Calculated properties

Calculations on Ba4AsBiO in I4mm (cell parameters taken from Ba4SbBiO) with r²SCAN0 yield a calculated smallest direct gap of 2.110 eV.
Calculations on GaAl2As3 in I-4m2 (+2% uniaxial strain along [001], other dimensions held) with PBE0 yield a calculated smallest direct gap of 2.658 eV.
Measurements on Cd0.75Hg0.25Te (alloy, F-43m) find an optical gap of 1.03 eV (film, electrodeposited, annealed at 300 C, optical absorption). With DFT (PBEsol), we obtain for Cd3HgTe4 in R3m (remark: doubtful: the gap is so narrow that the bands may be crossed or inverted) a calculated smallest direct gap of 0.132 eV.
Calculations on TaRuBi in F-43m with hybrid DFT (HSE06) yield a calculated smallest direct gap of 1.554 eV.
With DFT (r2SCAN), we obtain for Na3In2GaO6 in P-31m (uniaxially strained by -2% along [0001]) a calculated smallest direct gap of 3.059 eV.
With DSH, we obtain for MgCd7S8 in P3m1 a calculated smallest direct gap of 3.024 eV.
With hybrid DFT (HSE06), we obtain for KZrNO5 in C2/c a calculated smallest direct gap of 4.615 eV.
Calculations on lithium niobate-type ZnGeO3 with r²SCANh yield a calculated smallest direct gap of 3.334 eV.
Calculations on PbCdBr2I2 in C2/m (applied [010]–[001] shear of +2.25%) with DFT (LDA) yield a calculated smallest direct gap of 2.551 eV.
Calculations on SiBr4 in I-42m with PBEsol+D3 yield a calculated smallest direct gap of 3.777 eV.
With HSEsol, we obtain for Li2Sn2BrCl5 in P1 a calculated smallest direct gap of 4.310 eV, a hole mass (harmonic mean over directions) of 2.429 m_e, a shear modulus (Hill average) of 6.68 GPa, a Young's modulus (Hill average) of 17.32 GPa, a Poisson's ratio (Hill average) of 0.295 and a longitudinal speed of sound in a polycrystal of 2.615 km/s.
With DFT (r2SCAN), we obtain for Sn3S2I2 in C2/m a calculated smallest direct gap of 0.868 eV.
Experimentally, unstrained Ca2InSbO6 (P21/c) has a band gap of 4.5 eV (powder, diffuse reflectance). With RS-DDH, we obtain for Ca2InSbO6 in C2/m (-1.6% isotropic strain within the (100) plane) a calculated smallest direct gap of 5.002 eV.
With HSE06+D3, we obtain for ZrS2 in P63mc (uniaxially strained by +1% along [11-20]) a calculated smallest direct gap of 2.498 eV, an energy relative to the unstrained cell of 0.854 meV/atom and a uniaxial stress, positive in tension of 1.261 GPa.
When unstrained LaNbO4 (monoclinic fergusonite, C2/c) is measured, the band gap is 4.35 eV (powder, UV-vis diffuse reflectance). Calculations on fergusonite LaNbO4 in C2/c (-2.4% isotropic strain within the (001) plane) with DFT (r2SCAN) yield a calculated smallest direct gap of 4.307 eV.
Calculations on SrCaO2 in P4/mmm (under 2 GPa) with hybrid DFT (HSE06) yield a calculated smallest direct gap of 4.924 eV.